Simulation summary

At the mBEEF level, tetragonal double perovskite GaSr₂SbO₆ shows an E_form of -2.48 eV/atom.
At the PET-MAD-S 1.6 (machine-learned potential) level, intermetallic Mg₂ZnGa₅ [Cmmm, #65] shows a G_H of 15.51 GPa, a VRH-averaged elastic modulus E of 42.60 GPa, a Voigt-Reuss-Hill Poisson ratio ν_VRH of 0.374, a longitudinal sound velocity v_l (polycrystalline) of 3.757 km/s, a speed of sound (shear waves, polycrystal) of 1.688 km/s and a Debye temperature from elastic constants of 217.7 K.
At the DFT (PBEsol) level, Ta7Ir [I4/mmm] shows a volume of 17.0 Å³ per atom.
At the DFT (r2SCAN) level, intermetallic LaAgCuGa₃ [P-6m2, #187] shows a phonon-limited basal-plane resistivity at 300 K of 21.02 μΩ·cm, a phonon-limited electrical resistivity ρ_c at 300 K of 18.07 μΩ·cm, a λ_ep of 0.464 and a mean free path l_e of conduction electrons at 300 K of 8.047 nm.
According to optB88-vdW, SrPb₅Te₆ (strontium lead telluride) [C2/m, #12] (under an applied pressure of 4.5 GPa) has a volume of 33.4 Å³ per atom.
At the DFT (r2SCAN) level, Al₂B₃N₅ [Imm2, #44] ((001) biaxial strain, ε_∥ = +2%, ε_⊥ = 0) shows a strain-induced change in total energy of 11.62 meV/atom and a mean biaxial stress (tension positive) of 12.41 GPa.
At the PET-OMAD-S (machine-learned potential) level, CaRuSi₂ (calcium ruthenium silicide) [P4/mmm, #123] shows a lowest zone-centre optic mode frequency (negative when imaginary) of 127.0 1/cm.
At the DFT (PBEsol) level, ZnAg₂GeTe₄ [I-42m, #121] (remark: without LO-TO splitting) shows a highest phonon wavenumber at q = 0 (without LO–TO splitting) of 216 1/cm.
According to DFT (r2SCAN), V₆WSi (vanadium tungsten silicide) [Pm-3, #200] has a volume of 13.5 Å³ per atom.
According to rMS-RPBEl, intermetallic PdInNiSn₂ [P3m1, #156] has an E_form of -0.26 eV/atom.
At the vdW-DF-cx level, Zn2Mg2SeTe3 [R3m] shows an E_form of -0.66 eV/atom.
According to hybrid DFT (HSE06), HPbSeCl [C2/m, #12] ((001) biaxial strain, ε_∥ = +3%, ε_⊥ = 0) has a theoretical band gap of 2.42 eV.
According to PET-OMAD-S (machine-learned potential), ordered W₁.₅Mo₁.₅Al [R32, #155] (remark: without LO-TO splitting) has a highest phonon wavenumber at q = 0 (without LO–TO splitting) of 346 1/cm.
At the DFT (LDA) level, D022 Al₃V ((110) plane strained biaxially by +1%) shows a volume of 14.1 Å³ per atom.
At the PET-OMat-S (machine-learned potential) level, B1 BaO ((001) biaxial strain, ε_∥ = +1%, ε_⊥ = 0) (remark: without LO-TO splitting) shows a highest phonon wavenumber at q = 0 (without LO–TO splitting) of 99 1/cm. When unstrained BaO (Fm-3m) is measured, the highest zone-centre phonon is 146 cm⁻¹ (infrared TO mode).
According to hybrid DFT (HSE06), In₃Hg₃As₂PSe₃ [Cm, #8] ((010) plane strained biaxially by +3%) has a theoretical band gap of 0.00 eV.
According to hybrid DFT (HSE06), Ba₅P₄ (barium phosphide) [Cmce, #64] has a theoretical band gap of 1.56 eV.
At the hybrid DFT (HSE06) level, ScV₂N₃ (scandium vanadium nitride) [Immm, #71] shows a theoretical band gap of 0.00 eV.
According to hybrid DFT (HSE06), MnCu₂SiSe₄ [I-42m, #121] ((001) plane strained biaxially by +0.8%) has a lowest zone-centre optic mode frequency (negative when imaginary) of 57.63 1/cm.
According to DFT (LDA), HgSc₂Se₄ (mercury scandium selenide) [P-42m, #111] (remark: without LO-TO splitting) has a highest phonon wavenumber at q = 0 (without LO–TO splitting) of 296 1/cm.
At the r2SCAN-L level, MgSnCu3Ag [R3m] shows an E_form of -0.02 eV/atom.
According to r2SCAN+D3(BJ), AlIn₅Sb₄As₂ [P3m1, #156] has an E_form of -0.22 eV/atom.
At the HSE06+D3 level, IrSF [P3m1, #156] (under an applied pressure of 2 GPa) shows a theoretical lowest direct band-gap energy E_dir of 3.217 eV.
According to DFT (PBEsol), BaSr₂In₄O₉ (barium strontium indium oxide) [R32, #155] has a lattice parameter along the a axis of 5.809 Å, a c-axis length of 24.33 Å, a crystal density of 6.417 g/cm^3 and a mean NN distance of 2.223 Å.